Q: What does HSE06@PBE give for InGaAl₂S₆ (#8)?
A: The computed electronic band gap is 3.28 eV.

Q: What does GW (G0W0 from PBE) give for SrTiO₃ (#38)?
A: The computed electronic band gap is 3.41 eV.
Measurements on SrTiO3 (Pm-3m) find a band gap of 3.2 eV (298 K).

Task: estimate the HSE03 result for Zn₅Se₂Te₃ (#12).
Answer: computed electronic band gap 0.00 eV

Q: What does GW (G0W0 from PBE) give for In₂Al₂S₃Se (#6) ((010) plane strained biaxially by +1.5%)?
A: The computed electronic band gap is 2.13 eV.

Q: What does PBEsol give for alpha-CsPbI₃ (#221)?
A: The computed electronic band gap is 1.34 eV.

Q: What does PBE0 give for vacancy-ordered double perovskite K₂TiCl₆?
A: The computed electronic band gap is 4.15 eV.

Task: estimate the LAK result for Zr3TiO8 (I-42m) (+2% biaxial strain in the (001) plane, other dimensions held).
Answer: computed electronic band gap 3.81 eV

Q: What does HSE06 give for an ultrathin sheet of ZrSe₂?
A: The computed electronic band gap is 1.01 eV.

Q: What does LDA give for MgGeO₃ (#99)?
A: The computed electronic band gap is 1.46 eV.
Experimentally, MgGeO3 (Pbca) has an optical gap of 5.68 eV (polycrystal, 295 K, diffuse reflectance).

Q: What does HSE06@PBE give for rock salt ZnO (#225) ((110) plane strained biaxially by -1%)?
A: The computed electronic band gap is 2.47 eV.
As measured, unstrained ZnO (P63mc) has a band gap of 3.2 eV (bulk).

Task: estimate the GW (G0W0 from PBE) result for GaAl₂BN₄ (#6) (at p = 12 GPa).
Answer: computed electronic band gap 5.11 eV

Q: What does GW (G0W0 from PBE) give for cubic KBH₄ (#216)?
A: The computed electronic band gap is 9.49 eV.

Q: What does PBEsol give for Pb₂SSe (#166)?
A: The computed electronic band gap is 0.18 eV.
When PbS0.5Se0.5 (alloy, Fm-3m) is measured, the band gap is 0.33 eV (300 K).

Q: What does PBE give for CrFe₄B₂Si (#140) (at p = 5 GPa)?
A: The computed electronic band gap is 0.00 eV.

Task: estimate the HSE06@PBE result for Cs₂Pb₂Cl₃I₃ (#25) (at p = 1 GPa).
Answer: computed electronic band gap 2.30 eV

Q: What does PBEsol give for InSbPAs (#25) (+1.5% equibiaxial strain in (010), other strain components zero)?
A: The computed electronic band gap is 0.00 eV.

Q: What does HSE06@PBE give for La₂SSe₂ (#187) (+2.4% equibiaxial strain in (101̄0), other strain components zero)?
A: The computed electronic band gap is 2.03 eV.

Task: estimate the PBE0@PBE result for GeBi₂Sb₂Se₇ (#156) (remark: doubtful: the step to a band edge, which was taken from another method's bands, may not hold here).
Answer: computed electronic band gap 0.74 eV

Task: estimate the PBEsol result for zinc-blende ZnS (F-43m) (+1% uniaxial strain along [110], other dimensions held).
Answer: computed electronic band gap 1.82 eV
When unstrained ZnS (zinc blende, F-43m) is measured, the band gap is 3.68 eV (direct, bulk).

Q: What does PBEsol give for PbSrHf₂O₆ (#123) (fixed BaSrHf₂O₆ cell)?
A: The computed electronic band gap is 3.31 eV.

Q: What does HSE06@PBE give for K₂TaNbO₆ (#99)?
A: The computed electronic band gap is 3.47 eV.
Experiment gives KTa0.5Nb0.5O3 (alloy) a band gap of 3.6 eV.

Task: estimate the PBE result for KLaTi₂O₆ (#25) (-1.2% strain applied along the [001] axis).
Answer: computed electronic band gap 2.04 eV

Task: estimate the PBE0@PBE result for Ca₆Sb₃Br₂Cl (#157).
Answer: computed electronic band gap 2.69 eV

Task: estimate the PBE+D3(BJ) result for K₂GeBr₆ (#128).
Answer: computed electronic band gap 0.93 eV